half-Heusler LiZnN by HSE06 hybrid DFT -> computed min. direct gap 1.95 eV [measured: band gap 1.91 eV (at an unstated temperature)]
hexagonal Dy(OH)3 by r2SCAN+rVV10 -> electron density-of-states effective mass 0.57 m₀, hole density-of-states effective mass 1.38 m₀, minimum energy separation to the next conduction band for states near the CBM 1.85 eV, lightest principal electron mass 0.55 m₀, effective electron mass m_n* in the direction of largest mass 0.61 m₀, absolute CBM offset between spin channels 0.00 eV
Al3BN4 (space group I-42m) by r2SCAN meta-GGA -> optical dielectric constant calculated with r2SCAN 4.46
ScTiSb (space group P4/nmm, no. 129) by r2SCAN meta-GGA -> bulk modulus B 95 GPa
Ba5Sb2O2 (space group Amm2, no. 38) by HSE06 hybrid DFT -> computed min. direct gap 0.91 eV
PrRu2B2 (space group Fddd, no. 70), (111) surface by RPBE -> RPBE ΔE_ads(*H) -0.75 eV, RPBE ΔE_ads(*N) -0.87 eV, ΔE_H* − ΔE_N* (RPBE) 0.12 eV
PtAl7F24 (space group P-1, no. 2) by r2SCAN0 -> computed band gap 4.3 eV
CoIr14Ga16 (space group Fm-3m, no. 225) by r2SCAN meta-GGA -> cell volume per atom 14 Å3/atom
Ba17Hf18N36 (space group P4mm, no. 99) by r2SCAN meta-GGA -> enthalpy of formation -1.5 eV per atom
LiRuAl2 (space group Fm-3m), (331) surface by DFT (PBEsol) -> electron work function 4.0 eV
FeIrAl2 (space group I4/mmm, no. 139), (101) surface by r2SCAN meta-GGA -> γ_surf 2.0 J/m2
Hf6RhGa2 (space group P-62m, no. 189) by r2SCAN meta-GGA -> bulk modulus B 128 GPa
Na4Mg4CoBi3 (space group C2/m) by r2SCAN meta-GGA -> cell volume per atom 28 Å3/atom
RhPdAuIn2 (space group Amm2, no. 38) by r2SCAN+rVV10 -> density 12.49 g/cm^3, E_compound − E_competing phases 47 meV/atom, cohesive energy 4.29 eV per atom, electronic density of states at the Fermi level N(E_F) 0.39 per eV per atom
HfGe (space group Pnma, no. 62), (001) surface by the study of adsorption in HSE06+D4 (starting from r2SCAN's structures) -> ΔE_ads of H (HSE06-D4) -0.09 eV, ΔE_ads of N (HSE06-D4) -0.73 eV, ΔE_H* − ΔE_N* at the HSE06-D4 level 0.64 eV
Ca2Hf3N5 (space group R-3m, no. 166) by r2SCAN+rVV10 -> cell volume per atom 13 Å3/atom
Ba4Ag3Si20 (space group R3c, no. 161), (0001) surface by r2SCAN meta-GGA -> γ_surf 0.9 J/m2
ordered Cd0.4Zn0.6Se0.6S0.4 (space group Cmc21, no. 36) by r2SCAN meta-GGA -> enthalpy of formation -0.8 eV per atom
Pd5Sb (space group C2/m, no. 12) by r2SCAN meta-GGA -> net magnetic moment μ 0.0 μ_B/atom
Sr5Hf2N6 (space group C2/m), (130) surface by r2SCAN meta-GGA -> E_vac − E_VBM 2.4 eV
AgGeTeO6 (space group C2, no. 5) by r2SCAN meta-GGA -> maximum local magnetic moment 0.47 μ_B, μ_0M 0.00 T, energy gain of the FM state over the most stable alternative spin configuration -45 meV per magnetic atom
Y11Ge10 (space group I4/mmm, no. 139) by r2SCAN meta-GGA -> modulus of rigidity 47 GPa, modulus of elasticity 118 GPa
Li3Ga7N8 (space group Pmc21, no. 26) by r2SCAN meta-GGA -> net magnetic moment μ 0.0 μ_B/atom
WCoBe (space group Imma) by r2SCAN meta-GGA -> modulus of rigidity 139 GPa, modulus of elasticity 350 GPa
Nd3Ru4Ge13 (space group Pm-3n), compare: mixture by DFT (PBEsol) (remark: 4f levels left out) -> E_g (PBEsol) 0.00 eV
Pd6Sn5Sb (space group Pmn21, no. 31) by r2SCAN meta-GGA -> density 9.52 g/cm^3, cohesive energy 4.11 eV per atom, electronic density of states at the Fermi level N(E_F) 0.307 per eV per atom
V4SiSb2 (space group I4/mcm, no. 140) by r2SCAN meta-GGA -> maximum local magnetic moment 1.49 μ_B, μ_0M 0.00 T, magnitude of the spin polarisation P at the Fermi energy 0.00 %, energy gain of the FM state over the most stable alternative spin configuration -89 meV per magnetic atom
Ni2SnSb (space group P-6m2, no. 187) by r2SCAN+rVV10 -> enthalpy of formation -0.3 eV per atom
Sc2VO5 (space group P21/m, no. 11) by r2SCAN+U (remark: the magnetic order is undecided) -> net magnetic moment μ 0.1 μ_B/atom
Zr2In (space group P63/mmc, no. 194), (21-30) surface by r2SCAN meta-GGA -> γ_surf 1.6 J/m2
Y7Sb3Se6 (space group P-31m) by r2SCAN+rVV10 -> net magnetic moment μ 0.0 μ_B/atom
ordered Ta0.5Nb0.5 (space group P42/mmc, no. 131), (201) surface by r2SCAN meta-GGA -> electron work function 4.0 eV